First-principles data

We ran PBEsol on tetragonal HfGeO4 [I-4m2, tetragonal] and found that its volume per atom is 12.3 A^3/atom. When HfGeO4 (I41/a) is measured, the volume is 10.34 Å³/atom (diffraction).
When tetragonal Cs2CaH2Cl2 [P4/mmm, tetragonal] (on the lattice of Rb2CaH2Cl2) is calculated with r2SCAN+rVV10, the calculated smallest valence-to-conduction band gap at the same k-point is 4.371 eV.